When InTe (I4/mcm) is measured, the bulk modulus is 28.7 GPa (high-pressure diffraction).
Task: estimate the r²SCAN+rVV10 result for indium(II) telluride (P-6m2).
Answer: bulk modulus 23 GPa

Task: estimate the DFT-r2SCAN result for ErSi (Cmcm).
Answer: bulk modulus 100 GPa